Ag3Ti (I4/mmm)
functional: GGA-PBEsol
volume: 16.4 Å3/atom

wurtzite GaN (P63mc), +0.8% biaxial strain in the (11-20) plane
functional: PBE+D3
volume: 11.7 Å3/atom
lab value: unstrained GaN (P63mc): volume = 11.52 Å³/atom (diffraction)

rock-salt PbSe (Fm-3m), +4.5% uniaxial strain along [001]
functional: GFN1-xTB (tight binding)
volume: 27.1 Å3/atom
lab value: unstrained PbSe (Fm-3m): volume = 28.45 Å³/atom (120 K, diffraction)

β-brass (ZnCu), +2% isotropic strain within the (111) plane
functional: GGA-PBEsol
volume: 12.7 Å3/atom
lab value: unstrained ZnCu (Pm-3m): volume = 12.77 Å³/atom (diffraction)

rutile SnO2 (P42/mnm), 4 GPa
functional: GGA-PBE
volume: 12.3 Å3/atom
lab value: SnO2 (P42/mnm) at ambient pressure: volume = 11.92 Å³/atom (diffraction)

zinc-blende ZnSe
functional: PET-OMat-S+D3(BJ) (machine-learned potential)
volume: 22.7 Å3/atom
lab value: volume = 22.55 Å³/atom (diffraction)

NaCl-type NaBr, +1% [001] uniaxial strain
functional: r²SCAN
volume: 26.3 Å3/atom
lab value: unstrained NaBr (Fm-3m): volume = 26.65 Å³/atom (305 K, diffraction)

bcc Ta, +0.75% isotropic strain within the (001) plane
functional: optB88-vdW
volume: 18.3 Å3/atom
lab value: unstrained Ta (Im-3m): volume = 18.01 Å³/atom (diffraction)

PbAg (P4/mmm)
functional: PET-OMAD-S (machine-learned potential)
volume: 22.7 Å3/atom

beta-AlLi, +3% [111] uniaxial strain
functional: PET-OMat-S (machine-learned potential)
volume: 16.3 Å3/atom

A15 GaMo3
functional: r2SCAN+SOC
volume: 15.1 Å3/atom
lab value: volume = 15.05 Å³/atom (2 K, diffraction)

body-centered cubic Mo
functional: EAM (force field)
volume: 15.6 Å3/atom
lab value: volume = 15.57 Å³/atom (diffraction)

BaSb2O6 (P-31m)
functional: AM05
volume: 16.3 Å3/atom
lab value: volume = 15.59 Å³/atom (294 K, diffraction)

sphalerite ZnTe
functional: PET-OMat-S (machine-learned potential)
volume: 29.5 Å3/atom
lab value: volume = 28.08 Å³/atom (diffraction)

L12 In3Y
functional: r²SCAN
volume: 24.6 Å3/atom
lab value: volume = 24.33 Å³/atom (diffraction)

ordered Na0.75Li0.25Cl (Pm-3m)
functional: GGA-PBE
volume: 21.9 Å3/atom

zinc-blende AlAs (F-43m), +1% isotropic strain within the (111) plane
functional: GGA-PBE
volume: 24.0 Å3/atom
lab value: unstrained AlAs (F-43m): volume = 22.67 Å³/atom (diffraction)

TiMg2SiO6 (R3)
functional: rigid-ion Morse (force field)
volume: 9.9 Å3/atom

bcc W
functional: spline MEAM (force field)
volume: 16.2 Å3/atom
lab value: volume = 15.85 Å³/atom (diffraction)

NiIn2 (I4/mcm)
functional: GGA-PBEsol
volume: 18.1 Å3/atom

rock-salt LiI, -2% [001] uniaxial strain
functional: MACE-MPA-0 (machine-learned potential)
volume: 27.5 Å3/atom
lab value: unstrained LiI (Fm-3m): volume = 27.00 Å³/atom (diffraction)

zinc-blende ZnS (F-43m), +3% biaxial strain in the (001) plane
functional: optB88-vdW
volume: 20.5 Å3/atom
lab value: unstrained ZnS (F-43m): volume = 19.84 Å³/atom (diffraction)

K (Fm-3m)
functional: r²SCAN
volume: 76.8 Å3/atom
lab value: K (Im-3m): volume = 75.62 Å³/atom (diffraction)

rock-salt MgSe (Fm-3m), at 3 GPa
functional: r²SCAN
volume: 19.6 Å3/atom

GaYScN3 (P3m1)
functional: GGA-PBEsol
volume: 11.6 Å3/atom

PtHfSi (F-43m)
functional: vdW-DF-cx
volume: 18.7 Å3/atom
lab value: PtHfSi (Pnma): volume = 15.91 Å³/atom (diffraction)

zinc-blende BeSe (F-43m), 20 GPa
functional: r²SCAN
volume: 14.4 Å3/atom

PdK2Br4 (P4/mmm)
functional: PET-MAD-S 1.6 (machine-learned potential)
volume: 33.9 Å3/atom
lab value: volume = 33.79 Å³/atom (diffraction)

defect chalcopyrite Ga2CdTe4
functional: GGA-PBEsol
volume: 31.4 Å3/atom
lab value: volume = 31.32 Å³/atom (diffraction)

ordered YSb0.5P0.5 (P4/mmm)
functional: GGA-PBEsol
volume: 25.4 Å3/atom

CuAu-ordered GaP0.5As0.5
functional: LDA
volume: 21.1 Å3/atom

rock-salt CaS (Fm-3m)
functional: GGA-PBEsol
volume: 22.3 Å3/atom
lab value: volume = 23.03 Å³/atom (diffraction)